DFT results

When MoCdN₂ [P6₃mc] is calculated with BLYP, the V/N is 12.9 Å³/atom.

When InB₄N₂P₃ [R3m] is calculated with rev-vdW-DF2, the V/N is 11.3 Å³/atom.

We ran hybrid DFT (HSE06) on PbTi₄SiN₂ [P6̄m2] and found that its V/N is 13.5 Å³/atom.

We ran r²SCAN+D3(BJ)-ATM on ZrSc₈P₆ [R3̄] (at 1.5 GPa) and found that its V/N is 19.9 Å³/atom.

When MnSe [R3̄m] is calculated with MACE-MPA-0 (machine-learned potential), the V/N is 20.1 Å³/atom. Experiment gives MnSe (P63mc) a volume of 24.70 Å³/atom (diffraction).

We ran DFT (r2SCAN) on Al₅PdY [P4/mmm] (-1% uniaxial strain along [100]) and found that its V/N is 18.1 Å³/atom.

When PdHf₂C [Cmcm] is calculated with BEEF-vdW, the V/N is 15.7 Å³/atom.

We ran PET-OMat-S+D3(BJ) (machine-learned potential) on NaCl [R3m] (+1.5% biaxial strain in the (11-20) plane) and found that its V/N is 28.9 Å³/atom. Measurements on unstrained NaCl (Fm-3m) find a volume of 22.43 Å³/atom (diffraction).

We ran PBEsol+D3(BJ) on U2Cu4Bi5 [I4/mmm] (remark: not the ground state) and found that its V/N is 21.1 Å³/atom.

We ran PET-OMat-S (machine-learned potential) on PbNiCe [P6₃/mmc] and found that its V/N is 22.7 Å³/atom.

We ran SevenNet-0 (machine-learned potential) on Sn₆PdCo [R3̄] and found that its V/N is 24.3 Å³/atom.

We ran hybrid DFT (HSE06) on Ti₃Pt₂Si₄ [P3m1] and found that its V/N is 16.3 Å³/atom.

We ran PET-OMAD-S (machine-learned potential) on ZrHf₃CN₂ [R3m] (+1.5% uniaxial strain along [11-20]) and found that its V/N is 13.5 Å³/atom.

We ran r²SCAN+rVV10 on Bi₄SSeTe₄ [R3m] and found that its V/N is 32.4 Å³/atom.

We ran HSE06+D3(BJ) on Hf₂Br₅Cl [Amm2] and found that its V/N is 28.7 Å³/atom.

When BeHg4Se3S2 [Imm2] (at 1 GPa) is calculated with PET-OMat-S (machine-learned potential), the V/N is 25.6 Å³/atom.

We ran OFR2 on Li2PtCl6 [Fm-3m] and found that its V/N is 23.0 Å³/atom.

When Cu₂HPSe₄ [P1] is calculated with SevenNet-0 (machine-learned potential), the V/N is 20.0 Å³/atom.

When Mo₂W₃ [Fmmm] (-0.75% uniaxial strain along [001]) is calculated with DFT (PBEsol), the V/N is 15.5 Å³/atom.

When ZnAgCr₄Se₈ [F4̄3m] is calculated with DFT (r2SCAN), the V/N is 21.3 Å³/atom.

When WAu4 [I4/m] is calculated with EAM (force field), the V/N is 17.4 Å³/atom.

We ran DFT (r2SCAN) on CaCu₂SiSSe₃ [Cm] and found that its V/N is 22.0 Å³/atom.

When CaPdPO6 [P312] is calculated with BLYP, the V/N is 12.1 Å³/atom.

We ran r²SCAN+rVV10 on C₁₄H₁₄N₄O₆ [P1̄] (-1.5% uniaxial strain along [100]) and found that its V/N is 8.5 Å³/atom. In the lab, unstrained C14H14N4O6 (P-1) shows a volume of 9.09 Å³/atom (100 K, diffraction).

When IrTa₂O₆ [P3̄m1] is calculated with hybrid DFT (HSE06), the V/N is 10.3 Å³/atom.

We ran DFT (r2SCAN) on MoTi₂Cd [P4/mmm] and found that its V/N is 17.3 Å³/atom.

When MnY₃O [P4/mbm] is calculated with DFT (r2SCAN), the V/N is 21.6 Å³/atom.

We ran SOGGA11 on Pd3InSn2 [P-6m2] (at 4 GPa) and found that its V/N is 20.2 Å³/atom.

We ran rVV10 on C₆H₁₂N₃OP [R3m] and found that its V/N is 7.8 Å³/atom. In experiments on C6H12N3OP (R3m), the volume is 7.89 Å³/atom (diffraction).

We ran r²SCAN+rVV10 on C₂GeSi [R3m] (at 8 GPa) and found that its V/N is 11.2 Å³/atom.

We ran AM05 on Ni₂HfAs₂ [I4/mmm] and found that its V/N is 14.5 Å³/atom.

We ran DFT (r2SCAN) on GaAlHf₆N₂ [Amm2] (-0.8% uniaxial strain along [001]) and found that its V/N is 16.3 Å³/atom.